First-principles data

Task: estimate the HSE06 result for Rb2Ni3Te4 (Fmmm).
Answer: computed band gap E_g 1.15 eV

Q: What does HSE06 give for In2AuSe (No. 36)?
A: The computed band gap E_g is 0.00 eV.

Q: What does HSE06 give for Bi2RaO4 (No. 12)?
A: The computed band gap E_g is 3.69 eV.

Q: What does HSE06 give for RbLiGaF6 (Imma)?
A: The computed band gap E_g is 1.14 eV.

Task: estimate the r2SCAN+rVV10 result for Sn2InSe3 (No. 71).
Answer: computed band gap E_g 0.00 eV

Q: What does HSE06 give for GaScRb2Br6 (No. 148)?
A: The computed band gap E_g is 3.35 eV.

Q: What does r2SCAN+rVV10 give for AuBiS2 (No. 1)?
A: The computed band gap E_g is 1.08 eV.

Task: estimate the HSE06 result for VZnNaO4 (No. 82).
Answer: computed band gap E_g 4.89 eV

Q: What does r2SCAN give for SnGaRhNiLa (No. 129)?
A: The computed band gap E_g is 0.00 eV.

Task: estimate the GW (G0W0 from r2SCAN) result for BaS2 (No. 15).
Answer: computed band gap E_g 3.52 eV
When BaS2 (C2/c) is measured, the optical gap is 2.7 eV (give or take 0.1, taken as an indirect gap, at room temperature, from a Tauc plot of transmittance, on a polycrystalline film).

Task: estimate the HSE06 result for PdFrH (No. 63).
Answer: computed band gap E_g 1.87 eV

Task: estimate the HSE06 result for BiAgSeS (No. 186).
Answer: computed band gap E_g 1.37 eV

Task: estimate the HSE06 result for Sr8Sb4OF2 (No. 139).
Answer: computed band gap E_g 1.54 eV

Q: What does HSE06 give for Ga2Fe3 (No. 166)?
A: The computed band gap E_g is 0.00 eV.

Task: estimate the HSE06 result for Cs2Mn(SO4)2·6H2O (No. 14).
Answer: computed band gap E_g 5.42 eV

Task: estimate the HSE06 result for Rh2Ni2Zr2HfAs4 (No. 6).
Answer: computed band gap E_g 0.00 eV